First-principles data

Crystal & Symmetry & System & measured & Functional & Remark & Result \\
\hline
KB$_{3}$O$_{5}$ & No. 14 & - & - & rVV10 & - & unit cell dimension a 9.274 Å; b 6.680 Å; lattice constant c 21.127 Å; interaxial angle β 94.89 ° \\
melilite-type Sr$_{2}$CdGe$_{2}$OS$_{6}$ & - & - & a = 9.592 Å (tetragonal) & BLYP & - & unit cell dimension a 9.919 Å; lattice constant c 6.406 Å \\
β-PbO2 & P42/mnm & - & a = 4.96 Å (tP6) & B3LYP & - & unit cell dimension a 5.040 Å; lattice constant c 3.406 Å \\
delafossite CuGaO2 & R-3m & - & a = 3.028, c = 17.112 Å (diffraction) & BLYP & - & unit cell dimension a 3.061 Å; lattice constant c 17.428 Å \\
monoclinic GeP & C2/m & - & a = 15.195, b = 3.634, c = 9.194 Å (single crystal, single-crystal X-ray diffraction, on the paper's own axes) & PBE0 & it relaxed far from the starting structure & unit cell dimension a 17.288 Å; b 3.622 Å; lattice constant c 10.068 Å; interaxial angle β 111.26 ° \\
Sr$_{4}$V$_{2}$O$_{4}$(Se$_{2}$O$_{5}$)(SeO$_{3}$)$_{4}$ & No. 43 & - & a = 12.158, b = 25.161, c = 12.859 Å (296 K, diffraction, on the paper's own axes) & r2SCAN+rVV10 & - & unit cell dimension a 12.113 Å; b 24.889 Å; lattice constant c 12.683 Å \\
fluorite TbO2 & Fm-3m & 4f electrons in the valence & a = 5.22 Å (diffraction) & r2SCAN+U & - & unit cell dimension a 5.260 Å \\
SrCu$_{2}$O$_{2}$ & No. 141 & - & a = 5.48 Å (single crystal, X-ray diffraction) & HSE06+D3 & - & unit cell dimension a 5.348 Å; lattice constant c 9.794 Å \\
CuAl$_{2}$O$_{4}$ spinel & - & - & a = 8.07 Å (spinel) & optB88-vdW & - & unit cell dimension a 8.139 Å \\
α-Fe$_{2}$O$_{3}$ & - & - & a = 5.038 Å (hematite, powder, natural sample, XRD Rietveld refinement) & vdW-DF3-opt2 & - & unit cell dimension a 4.961 Å; lattice constant c 13.714 Å \\
CuInTe2 & I-42d & - & a = 6.179, c = 12.365 Å (chalcopyrite, 298 K) & r2SCAN+D3 & - & unit cell dimension a 6.196 Å; lattice constant c 12.410 Å \\
tetragonal SrMoO$_{4}$ & - & - & a = 5.395, c = 12.026 Å (diffraction) & HSEsol & - & unit cell dimension a 5.362 Å; lattice constant c 11.837 Å \\